- tetragonal PtNiAl₂ (space group No. 139), substitutional Au on the Pt site, 1 of 8 replaced: r²SCAN a 4.126 Å, lattice constant c 12.53 Å, ⟨dNN⟩ (dopant site, 14-fold coordination) 2.807 Å, per-atom volume change ΔV/V0 0.761 %
- tetragonal In₅GaAs₆ (space group No. 115), substitutional Sn on the Ga site, 1 of 4 replaced: r²SCAN a 4.319 Å, lattice constant c 17.99 Å, ⟨dNN⟩ (dopant site, 4-fold coordination) 2.681 Å, per-atom volume change ΔV/V0 1.580 %
- CuAlTe2 (space group I-42d), Si substituting for Al, 1 in 8: GGA-PBEsol a 6.010 Å, lattice constant c 11.93 Å, ⟨dNN⟩ (dopant site, 4-fold coordination) 2.680 Å, per-atom volume change ΔV/V0 0.234 %
- cubic barium dichloride (space group No. 225): GGA-PBE a 7.390 Å, density 3.426 g/cm³, average nearest-neighbour interatomic distance 3.200 Å, minimum atomic pair distance r_min 3.200 Å [measured: a = 7.34 Å (diffraction); BaCl2 (Pnma): density 3.9 g/cm³ (298 K)]
- SrAlGe, film, in (112̄0) orientation,, slab thickness of about 11 Å, surface indexed in the ordered cell: GGA-PBEsol a 4.656 Å, b-axis length 7.425 Å, average nearest-neighbour interatomic distance 2.761 Å, z_max − z_min of the atomic positions 8.985 Å
- spinel GeFe₂O₄, substitutional Ag on the Ge site, 1 of 4 replaced: GGA-PBE a 8.561 Å, ⟨dNN⟩ (dopant site, 4-fold coordination) 2.190 Å, per-atom volume change ΔV/V0 3.858 %
- rhombohedral InCu₃O₂ (space group No. 166), substitutional Mn on the In site, 1 of 4 replaced: GGA-PBE a 5.994 Å, lattice constant c 9.111 Å, ⟨dNN⟩ (dopant site, 2-fold coordination) 1.911 Å, per-atom volume change ΔV/V0 -5.308 %
- monoclinic ordered Ta₀.₅Nb₀.₅Al₃ (space group No. 12): GGA-PBEsol a 9.360 Å, b-axis length 3.830 Å, lattice constant c 7.659 Å
- orthorhombic Cu₂O (dicopper oxide) (space group No. 67), substitutional N on the O site, 1-in-8 doping, with +2.4% equibiaxial strain parallel to (110): GGA-PBE a 5.797 Å, b-axis length 6.239 Å, lattice constant c 4.412 Å, ⟨dNN⟩ (dopant site, 4-fold coordination) 1.823 Å, per-atom volume change ΔV/V0 -0.680 %
- trigonal YTiZr₂ (space group No. 156), substitutional Lu on the Zr site (site 2 of 6), 16.7% Lu doping: GGA-PBE a 3.279 Å, lattice constant c 31.12 Å, ⟨dNN⟩ (dopant site, 12-fold coordination) 3.212 Å, per-atom volume change ΔV/V0 1.798 %
- triclinic GeSi₁₁ (space group No. 1): GGA-PBEsol a 3.865 Å, b-axis length 6.685 Å, lattice constant c 10.20 Å, density 2.597 g/cm³, average nearest-neighbour interatomic distance 2.356 Å, mean nearest-neighbour (NN) distance of germanium for a coordination number of 4 2.396 Å
- monoclinic InGa₅As₆ (space group No. 6), substitutional Ge on the As site (site 2 of 6), 1 of 24 replaced: GGA-PBEsol a 7.021 Å, b-axis length 4.048 Å, lattice constant c 9.928 Å, ⟨dNN⟩ (dopant site, 4-fold coordination) 2.422 Å, per-atom volume change ΔV/V0 0.016 %
- defect chalcopyrite cadmium gallium sulfide: GGA-PBE a 5.642 Å, lattice constant c 10.43 Å [measured: a = 5.577, c = 10.08 Å (defect chalcopyrite, 298 K)]
- Sr2H3I (space group P-3m1), Te substituting for I, 1 in 4: GGA-PBE a 4.256 Å, lattice constant c 7.648 Å, ⟨dNN⟩ (dopant site, 20-fold coordination) 3.796 Å, per-atom volume change ΔV/V0 -0.572 %
- full-Heusler MnCo₂Ge, substitutional Ni on the Co site, 12.5% Ni doping: GGA-PBE a 5.748 Å, ⟨dNN⟩ (dopant site, 8-fold coordination) 2.502 Å, per-atom volume change ΔV/V0 0.856 %
- 4H-zinc(II) sulfide, substitutional In on the Zn site (site 1 of 2), 6.25% In doping: r²SCAN a 3.832 Å, lattice constant c 12.66 Å, ⟨dNN⟩ (dopant site, 4-fold coordination) 2.593 Å, per-atom volume change ΔV/V0 2.866 %
- trigonal ordered Ge₀.₇₅Sn₀.₂₅ (space group No. 156), substitutional Ga on the Sn site, 11.1% Ga doping: GGA-PBE a 4.193 Å, lattice constant c 6.965 Å, ⟨dNN⟩ (dopant site, 4-fold coordination) 2.489 Å, per-atom volume change ΔV/V0 -1.357 %
- Cd2Hg2SeTe3 (space group P3m1), As substituting for Se, 1 in 4: GGA-PBEsol a 4.505 Å, lattice constant c 14.86 Å, ⟨dNN⟩ (dopant site, 4-fold coordination) 2.583 Å, per-atom volume change ΔV/V0 -0.498 %
- monoclinic ordered Ga₀.₅Al₀.₅N (space group No. 8): GGA-PBE a 11.66 Å, b-axis length 3.175 Å, lattice constant c 5.494 Å, density 4.618 g/cm³, average nearest-neighbour interatomic distance 1.920 Å, conventional unit cell angle β 118.1 °
- tetragonal RhCuAl₂ (space group No. 123): GGA-PBE a 3.001 Å, lattice constant c 6.025 Å
- 1T-tantalum(IV) selenide, substitutional Al on the Ta site, 11.1% Al-doped, under -3% (0001) epitaxial strain: PBE+D3(BJ) a 3.337 Å, lattice constant c 6.222 Å, ⟨dNN⟩ (dopant site, 6-fold coordination) 2.497 Å, per-atom volume change ΔV/V0 -0.421 %
- cubic Y₃SiN₄Br (space group No. 215), substitutional Sc on the Y site, 1 of 12 replaced: GGA-PBE a 5.226 Å, ⟨dNN⟩ (dopant site, 6-fold coordination) 2.417 Å, per-atom volume change ΔV/V0 -1.174 %
- zinc-blende tin monocarbide (space group No. 216): GGA-PBEsol a 5.032 Å
- tetragonal CeO₂ (cerium(IV) oxide) (space group No. 139), biaxially strained by +1.6% in the (001) plane: GGA-PBE a 3.925 Å, lattice constant c 5.415 Å
- tetragonal CrN (chromium mononitride) (space group No. 139): GGA-PBE a 2.931 Å, lattice constant c 4.117 Å
- trigonal ordered Si₀.₅Ge₀.₂₅Sn₀.₂₅ (space group No. 156): GGA-PBE a 4.093 Å, lattice constant c 6.820 Å
- rhombohedral ordered Mg₀.₅Cd₀.₅SnO₃ (space group No. 146), substitutional vanadium on the Sn site (site 2 of 2), 1 of 8 replaced: GGA-PBE a 5.426 Å, lattice constant c 14.62 Å, ⟨dNN⟩ (dopant site, 6-fold coordination) 1.981 Å, per-atom volume change ΔV/V0 -1.258 %
- orthorhombic La₃Sn₇ (space group No. 65): GGA-PBE a 4.634 Å, b-axis length 26.33 Å, lattice constant c 4.730 Å [measured: a = 4.578, b = 26.284, c = 4.68 Å (polycrystal, powder X-ray diffraction, on the paper's own axes)]
- tetragonal MnCo₄Ni₃ (space group No. 115), substitutional Cu on the Ni site (next to 8 Co, 2 Mn and 2 Ni), 16.7% Cu doping: GGA-PBE a 3.556 Å, lattice constant c 7.064 Å, ⟨dNN⟩ (dopant site, 12-fold coordination) 2.518 Å, per-atom volume change ΔV/V0 0.529 %
- trigonal CrPtSe₄ (space group No. 164): rev-vdW-DF2 a 3.675 Å, lattice constant c 10.52 Å
- tetragonal CuBiOTe (space group No. 129): GGA-PBEsol a 4.000 Å, lattice constant c 9.518 Å, density 9.074 g/cm³, average nearest-neighbour interatomic distance 2.486 Å, minimum atomic pair distance r_min 2.345 Å [measured: a = 4.035, c = 9.516 Å (polycrystal, X-ray diffraction)]
- orthorhombic ZrTi₂H₃ (space group No. 40): GGA-PBE a 4.758 Å, b-axis length 13.13 Å, lattice constant c 4.238 Å